Calculated properties

Q: What does PET-OMat-S (machine-learned potential) give for Ni2GaSnAl [P2/c] (2 + 2 superlattice)?
A: The B$_{0}$ is 113 GPa.

Task: estimate the hybrid DFT (HSE06) result for YGaSi$_{2}$ [P4/mmm, No. 123].
Answer: B$_{0}$ 84 GPa

Q: What does PET-MAD-S 1.6 (machine-learned potential) give for CdPbAsP [I2$_{1}$2$_{1}$2$_{1}$, No. 24] ((1+1) SL)?
A: The B$_{0}$ is 53 GPa.

Q: What does PET-MAD-S 1.6 (machine-learned potential) give for HfNbSi2C4 [Pm] (1 + 1 superlattice)?
A: The B$_{0}$ is 172 GPa.

Task: estimate the EAM (force field) result for Ti$_{2}$AgAu [Pmm2, No. 25] ((1+1) SL).
Answer: B$_{0}$ 122 GPa

Task: estimate the PET-OMAD-S (machine-learned potential) result for Ca$_{2}$Pd$_{2}$In [Immm, No. 71].
Answer: B$_{0}$ 66 GPa

Experimentally, ZrC (Fm-3m) has a bulk modulus of 223.1 GPa (rock salt, single crystal, from stiffness constants).
Q: What does PET-OMAD-S (machine-learned potential) give for rocksalt zirconium monocarbide?
A: The B$_{0}$ is 230 GPa.

Q: What does MACE-MPA-0 (machine-learned potential) give for Y$_{2}$Pt$_{2}$NiPdIn$_{2}$ [P3m1, No. 156] ((1+1) SL)?
A: The B$_{0}$ is 103 GPa.

Q: What does PET-MAD-S 1.6 (machine-learned potential) give for Na$_{2}$SrCaSb$_{2}$ [P-4m2, No. 115] ((1+1) SL)?
A: The B$_{0}$ is 27 GPa.

In experiments on TaSi2 (P6422), the bulk modulus is 192.5 GPa (295 K, resonant ultrasound spectroscopy).
Task: estimate the DFT-PBEsol result for tantalum disilicide (TaSi$_{2}$) [Fddd, No. 70].
Answer: B$_{0}$ 185 GPa

Q: What does PET-OMat-S (machine-learned potential) give for Zr$_{4}$CoIr [I422, No. 97]?
A: The B$_{0}$ is 132 GPa.

Task: estimate the SevenNet-l3i5 (machine-learned potential) result for Sr3Ca3Zn2 [Pmma] (2 + 2 superlattice).
Answer: B$_{0}$ 14 GPa

Task: estimate the DFT (r2SCAN) result for PdPtB [P2/m, No. 10] ((2+2) SL).
Answer: B$_{0}$ 205 GPa

Q: What does PET-OMat-S (machine-learned potential) give for TaFe$_{2}$Pt [P4/mmm, No. 123]?
A: The B$_{0}$ is 94 GPa.

Q: What does PET-OMat-S (machine-learned potential) give for AuZn3 [I4/mmm]?
A: The B$_{0}$ is 93 GPa.

Task: estimate the hybrid DFT (HSE06) result for AlGaN$_{2}$ [P3m1, No. 156] ((3+3) SL).
Answer: B$_{0}$ 214 GPa

Q: What does vdW-DF-cx give for YScN$_{2}$ [P4/mmm, No. 123] ((1+1) SL)?
A: The B$_{0}$ is 176 GPa.

Q: What does DFT-PBEsol give for MgAl$_{2}$Se$_{2}$S$_{2}$ [C2, No. 5] ((1+1) SL)?
A: The B$_{0}$ is 38 GPa.

Q: What does DFT (r2SCAN) give for HfAuGa [F-43m, No. 216]?
A: The B$_{0}$ is 139 GPa.

Q: What does DFT (r2SCAN) give for CsRbCaMgSb2 [Pmm2] (1 + 1 superlattice)?
A: The B$_{0}$ is 20 GPa.

Q: What does DFT (r2SCAN) give for TaTiSi$_{4}$ [P2/c, No. 13] ((2+2) SL)?
A: The B$_{0}$ is 170 GPa.

Task: estimate the PET-MAD-S 1.6+D3(BJ) (machine-learned potential) result for Sr$_{4}$CuAuBi$_{2}$ [P4/mmm, No. 123] ((1+1) SL).
Answer: B$_{0}$ 34 GPa

When Y2O3 (Ia-3) is measured, the bulk modulus is 145 GPa.
Task: estimate the SevenNet-0 (machine-learned potential) result for A-type yttrium(III) oxide.
Answer: B$_{0}$ 141 GPa

Q: What does MACE-MPA-0 (machine-learned potential) give for Ca$_{4}$CdSnPb [R-3m, No. 166] ((2+2) SL)?
A: The B$_{0}$ is 31 GPa.